DFT results

formula	symmetry	system	theory	remark	result	measured
CsGeTeS2	P1	on the lattice of CsSnTeS2	r2SCAN	-	lowest optical-branch frequency at the BZ center (negative for an imaginary mode) 12.96 cm^-1; ε_∞ (isotropic average) 4.848; mean long-wavelength refractive index 2.202	-
SnS2	Fd-3m	-	LAK	-	theoretical smallest direct gap 1.896 eV	SnS2 (CdI2 type (C6), P-3m1): smallest direct gap 2.88 eV (direct transition, optical absorption)
Ca2ZnO3	#71	-	r²SCAN0	-	theoretical smallest direct gap 3.706 eV	-
Ru3RhAl4	#65	-	PBEsol	-	density of states within about 0.2 eV of the Fermi energy 0.672 states/eV per atom; G_H 116.6 GPa; aggregate Young's modulus Y (VRH) 297.0 GPa; ν_VRH 0.273; v_L (polycrystal) 6.788 km s⁻¹; S-wave velocity of the polycrystalline material 3.791 km s⁻¹	-
B3AlP3As	#38	at 1.5 gigapascals	HSE06	-	lowest optical-branch frequency at the BZ center (negative for an imaginary mode) 73.11 cm^-1	-
KTaAs2	#122	-	evGW@r²SCAN	-	theoretical VBM–CBM gap 1.17 eV	-
L21 TiCo2Al	-	-1% uniaxial strain parallel to [110]	LDA	-	density of states within about 0.2 eV of the Fermi energy 0.764 states/eV per atom; mean magnitude of the group velocity on the Fermi surface 2.491 10⁵ m/s; spin polarization near the Fermi level 22.14 %; largest local magnetic moment (spin contribution) 0.377 μB	unstrained TiCo2Al (Fm-3m): ordered moment 0.35 μB (for Co)
B19 VPt	Pmma	+3% uniaxial strain along [001]	PET-OMAD-S (machine-learned potential)	without LO-TO splitting	top zone-centre optical mode 246 cm^-1	-
macedonite (PbTiO3)	-	shear strain of +2.4% between the [100] and [001] directions	r2SCAN	-	theoretical VBM–CBM gap 2.13 eV	-
LaLuV2O8	#119	-	r2SCAN	-	ΔH_f -3.28 eV atom⁻¹	-
Ni2P	I4/mcm	at 8 GPa	r2SCAN	-	lattice parameter along the a axis 5.065 angstrom; unit-cell parameter c 5.060 angstrom; volumetric mass density 7.593 g/cm3; average distance from each atom to its closest neighbor 2.249 angstrom; mean P-site bond distance (CN = 10) 2.305 angstrom	Ni2P (P-62m) at ambient pressure: density 7.2 g/cm³ (pycnometry)
NiVP2	#194	-	vdW-DF2	-	V/N 14.2 Å³ per atom	-